DFT results

cubic Ni₂CdO₄ in Fd-3m by SevenNet-0 (machine-learned potential) → volume 12 Å³/atom
cubic HfCaO₃, at 1.5 GPa by PET-MAD-S 1.6 (machine-learned potential) → volume 13 Å³/atom
orthorhombic TiCrLiO₄ in Imma, +0.8% biaxial strain in the (010) plane by rigid-ion Morse (force field) → volume 11 Å³/atom
rhombohedral V₂Te₃ in R-3, +2% biaxial strain in the (0001) plane by PET-OMat-S (machine-learned potential) → volume 26 Å³/atom
orthorhombic Ti₂ZrBa₃O₉ in Amm2, -2% uniaxial strain along [100] by GGA-PBE → volume 14 Å³/atom
Bi2RuFeO6 in R3, +1.6% uniaxial strain along [0001] by GGA-PBEsol (remark: doubtful) → volume 12 Å³/atom
AlBN2 in Amm2 by r2SCAN+rVV10 → volume 11 Å³/atom
PbZnS2 in I4/mcm by GGA-PBE → volume 21 Å³/atom
cubic NbTaK₂O₆ in Fm-3m by GGA-PBEsol → volume 13 Å³/atom
ZnSnSb2 in I-42d by PET-MAD-S 1.6 (machine-learned potential) → volume 31 Å³/atom
monoclinic Al₂Y₃InN₆ in Cm by GGA-PBEsol → volume 14 Å³/atom
orthorhombic Nb₃TaC₄ in Pmm2, +1.2% biaxial strain in the (100) plane by GGA-PBEsol → volume 11 Å³/atom
PbSi2C2Sn in Imm2 by GGA-PBEsol → volume 18 Å³/atom
HgTe in F-43m by DFT-LDA → volume 34 Å³/atom; vs experiment: volume 33.70 Å³/atom (diffraction)
HfZr2TaSi4 in Pmmm by PET-OMAD-S (machine-learned potential) → volume 17 Å³/atom
orthorhombic Ti₂PbBaO₆ in Pmm2 by MACE-MPA-0 (machine-learned potential) → volume 14 Å³/atom
monoclinic Sn₃Cu₂Au in Cm, -1.5% biaxial strain in the (001) plane by r2SCAN meta-GGA → volume 20 Å³/atom
orthorhombic Cd₅Pt₅Sr₂ in Amm2 by PET-OMAD-S (machine-learned potential) → volume 21 Å³/atom
rhombohedral NbLi₇O₆ in R3 by PET-OMAD-S (machine-learned potential) → volume 9 Å³/atom
rhombohedral SbAlPAs in R3m by GGA-PBE → volume 29 Å³/atom
trigonal Ga₂InP₃ in P3m1 by SevenNet-0 (machine-learned potential) → volume 23 Å³/atom
orthorhombic In₃SbBi₂ in Pmm2 by PBE+D3 → volume 30 Å³/atom
alpha-Ti, at 4 GPa by GGA-PBE → volume 17 Å³/atom; vs experiment: Ti (P63/mmc) at ambient pressure: volume 17.64 Å³/atom (diffraction)
rhombohedral V₂Sr₃O₈ in R-3m, +1.2% uniaxial strain along [0001] by vdW-DF → volume 15 Å³/atom; vs experiment: unstrained V2Sr3O8 (R-3m): volume 14.10 Å³/atom (diffraction)
rhombohedral SnCdP₂ in R3m, -0.75% uniaxial strain along [0001] by PET-OMAD-S (machine-learned potential) → volume 25 Å³/atom
monoclinic TaBi₂PO₈ in Cm by GGA-PBE → volume 13 Å³/atom
Zr3GeO8 in I-42m, +2% uniaxial strain along [110] by rigid-ion Morse (force field) → volume 11 Å³/atom; vs experiment: unstrained Zr3GeO8 (I-42m): volume 10.91 Å³/atom (diffraction)
RbKCa2F6 in Fm-3m, +2% uniaxial strain along [001] by r2SCAN meta-GGA → volume 18 Å³/atom
hexagonal LaH₂F in P6/mmm, -2% uniaxial strain along [11-20] by SevenNet-l3i5+D3(BJ) (machine-learned potential) → volume 16 Å³/atom
tetragonal PtAl₂ in P4/mmm by WC → volume 18 Å³/atom; vs experiment: PtAl2 (Fm-3m): volume 17.20 Å³/atom (diffraction)
monoclinic Fe₃CoB₄ in Pm, -1.2% biaxial strain in the (010) plane by GGA-PBE → volume 8 Å³/atom
rhombohedral Al₃Ga₂P₃As₂ in R3m, +0.75% uniaxial strain along [0001] by GGA-PBE → volume 22 Å³/atom